| Compound | Space group | Case | Theory | Result | measured |
|---|---|---|---|---|---|
| calcium lanthanum indium telluride (Ca2LaInTe4) | Cmmm | - | r2SCAN meta-GGA | calculated bandgap energy 0.7 eV | - |
| AsSe | Cmcm | - | rev-vdW-DF2 | atomic volume 22 Å³ per atom | AsSe (P21/c): volume 26.68 Å³/atom (diffraction) |
| SrCaNi2H6 | Amm2 | - | r2SCAN meta-GGA | crystal density 3.83 g cm⁻³; formation energy with respect to competing phases 39 meV per atom; cohesion energy 3.18 eV per atom | - |
| CaPo | P6_3/mmc | temperature: 900, bands: hse06, carriers: electrons, doping: 19 | AMSET without the carriers' screening of phonons (r²SCAN's bands fitted to HSE06's, with spin-orbit coupling) | electron mobility at 900 K (AMSET) 13 cm²/Vs; electron mobility μ_e at 900 K along the second-highest-mobility axis (AMSET) 16 cm²/Vs; POP share of the total electron scattering rate at 900 K (pure crystal) 96 %; polar optical phonon scattering rate of electrons in the pure crystal at 900 K 298.1 per ps; μ_e (n = 10¹⁹ cm⁻³, 900 K, AMSET) 12 cm²/Vs; electrical conductivity σ calculated with AMSET for 10¹⁹ cm⁻³ electron doping at 900 K 20 S/cm | - |
| Li2CdC2N4 | P-3m1 | wavelength: 277, thickness: 2000, diameter: 50, bias: 3, gap: HSE06, bands: semilocal | HSE06, with r²SCAN's spin-orbit correction | calculated photodiode band gap 4.24 eV | - |
| nickel cobalt selenide (NiCo2Se4) | Fd-3m | - | r2SCAN meta-GGA | atomic volume 17 Å³ per atom | - |
| Zr2ScB2N2 | R-3m | - | DFT (PBEsol) | square-wire resistivity ρ (w = 8 nm, T = 300 K) 27.0 μΩ·cm | - |
| zinc selenide (ZnSe) | - | - | r²SCAN+rVV10 | crystal density 5.34 g cm⁻³; formation energy with respect to competing phases -494 meV per atom; cohesion energy 3.02 eV per atom | density 5.26 g/cm³ (theoretical density), cohesive energy 2.58 eV per atom (heats of formation) |